First-principles data

Ra2EuBiO6 [C2/m] was studied in r²SCAN, where its formation energy equals -2.42 eV/atom.
Ba₃PS [P2₁/m] was studied in r2SCAN+rVV10, where its formation energy equals -1.55 eV/atom.
Within r²SCAN, Ta₂Ru₃Sn [Pmmm] is found to have a formation energy of -0.30 eV/atom.
Within r²SCAN, Ba₄RhPt [P2₁/c] is found to have a formation energy of -0.45 eV/atom.
A randomly mixed alloy of B₀.₉₄₆Ga₀.₀₅₄N [P6₃/mmc] was studied in r2SCAN+rVV10 (remark: The cell didn't keep the structure that is given, since its layers have bonded to each other (one Ga-N contact between them has closed from 3.33 to 2.06 Å), so its values are those of a distorted form), where its formation energy equals -1.30 eV/atom.
Ba2AgP3 [Fmmm] was studied in r2SCAN+rVV10, where its formation energy equals -0.81 eV/atom.
Experiment gives Sm2S3 (phase not stated) a formation enthalpy of -1058 kJ/mol (298.15 K). Within r²SCAN, α-Sm₂S₃ [Pnma] is found to have a formation energy of -2.40 eV/atom.
Within r2SCAN+rVV10, Cs₄Pr₆OsI₁₃ [C2/m] is found to have a formation energy of -1.54 eV/atom.
Sm₃Rh [Pnma] was studied in r²SCAN, where its formation energy equals -0.49 eV/atom.
As measured, VCl2 (P-3m1) has a formation enthalpy of -452 kJ/mol, or -1.56 eV/atom (298 K). Within r2SCAN0, 1T-VCl₂ is found to have a formation energy of -2.26 eV/atom.
Within MS2, Sn₂P₂Se₆ [P2₁/c] is found to have a formation energy of -0.24 eV/atom.
Experiment gives V2AlC (P63/mmc) a formation enthalpy of -188 kJ/mol, or -0.488 eV per atom (at 298 K, from a reaction's equilibrium temperature). V₂AlC MAX phase [P6₃/mmc] was studied in PBE0, where its formation energy equals -0.63 eV/atom.
Within r2SCAN+rVV10, FeVSe3 [P21] is found to have a formation energy of -0.62 eV/atom.
Within r²SCAN, Y₅AlSi₂ [I4/mcm] is found to have a formation energy of -0.63 eV/atom.
Within r2SCAN+rVV10, BaSrIr [P21/m] is found to have a formation energy of -0.20 eV/atom.
Within r²SCAN, LaYGaGe [Amm2] is found to have a formation energy of -0.86 eV/atom.
Within LAK, spinel Sn3N4 [Fd-3m] is found to have a formation energy of 0.12 eV/atom.
Within r2SCAN+rVV10, BaTe₂ [C2/m] is found to have a formation energy of -1.36 eV/atom.
Within r2SCAN0, Na₂Ti₂Sb₂O [I4/mmm] is found to have a formation energy of -1.35 eV/atom.
Tb2Mg [I4/mmm] was studied in r²SCAN, where its formation energy equals -0.06 eV/atom.
Ra₂BiF₈ [Imm2] was studied in r²SCAN, where its formation energy equals -3.26 eV/atom.
Y5AlGe2 [I4/mcm] was studied in r²SCAN, where its formation energy equals -0.71 eV/atom.
Y4C2P [Cmcm] was studied in r²SCAN, where its formation energy equals -0.85 eV/atom.
Ba₇SeS₅ [Cmcm] was studied in r2SCAN+rVV10, where its formation energy equals -2.20 eV/atom.
Rb₆ReP₄ [P6₃mc] was studied in r2SCAN+rVV10, where its formation energy equals -0.47 eV/atom.
Within r2SCAN+rVV10, BaTeSe4 [C2/c] is found to have a formation energy of -0.77 eV/atom.
B2 TmMg [Pm-3m] was studied in r²SCAN, where its formation energy equals -0.07 eV/atom.
Within LAK, IrSn₂ [Fm3̄m] is found to have a formation energy of -0.23 eV/atom.
RbNaBiF6 [P-31c] was studied in r²SCAN, where its formation energy equals -2.59 eV/atom.
As measured, Pt2Si (I4/mmm) has a formation enthalpy of -190 kJ/mol (298.15 K, calorimetry). tetragonal Pt₂Si was studied in PBE0, where its formation energy equals -0.85 eV/atom.
Within r²SCAN, Bi5Ge2O12 [C2/m] is found to have a formation energy of -1.39 eV/atom.
Within r2SCAN+rVV10, Ba₆AsN [C2/m] is found to have a formation energy of -0.61 eV/atom.